[PBE] Ge4PdPt3 [No. 6] (remark: doubtful: it includes the strain energy of another functional's geometry): ΔEf = -0.4 eV per atom
[r²SCAN] CdInGaSe4 [P222]: ΔEf = -0.7 eV per atom
[PBE] ordered In0.5Al0.5GaO3 [No. 146]: ΔEf = -2.0 eV per atom
[PBE+D3] AlGaInP3 [No. 156] (remark: doubtful: it includes the strain energy of another functional's geometry): ΔEf = -0.4 eV per atom
[PBE+D3(BJ)] Mg2ZnHgSeTe3 [Pm]: ΔEf = -0.5 eV per atom
[PBE] CNNbTi [No. 160] (remark: doubtful: it includes the strain energy of another functional's geometry): ΔEf = -1.1 eV per atom
[PET-MAD-S 1.6 (machine-learned potential)] InGaAl2Sb4 [Cm]: ΔEf = -0.2 eV per atom
[PBE] ZrTiSi2 [P21/m] (remark: doubtful: it includes the strain energy of another functional's geometry): ΔEf = -0.8 eV per atom
[LDA] Br4CsKPd [No. 47] (remark: doubtful: it includes the strain energy of another functional's geometry): ΔEf = -1.4 eV per atom
[MACE-MPA-0 (machine-learned potential)] NbO4Ru [No. 65]: ΔEf = -1.9 eV per atom
[PET-OMAD-S (machine-learned potential)] Pt3SSe5 [Cm], sheet, 1 layer (remark: doubtful: it includes the strain energy of another functional's geometry): ΔEf = -0.4 eV per atom
[MACE-MPA-0+D3(BJ) (machine-learned potential)] YTaO4 [P21]: ΔEf = -3.4 eV per atom; vs expt.: YTaO4 (M' monoclinic, P2/c): formation enthalpy -2067 kJ/mol (powder, 298 K, oxide melt solution calorimetry with literature oxide enthalpies)
[SCAN] ordered Al0.5Ga0.5Sb0.25As0.75 [No. 35]: ΔEf = -0.4 eV per atom
[r²SCAN+rVV10] SnBiSbSe4 [R3m] (remark: doubtful: it includes the strain energy of another functional's geometry): ΔEf = -0.4 eV per atom
[PET-OMat-S+D3(BJ) (machine-learned potential)] AlAs3GaIn [No. 6]: ΔEf = -0.3 eV per atom
[PET-OMat-S+D3(BJ) (machine-learned potential)] BiSbSc2Se4Te2 [No. 8]: ΔEf = -0.9 eV per atom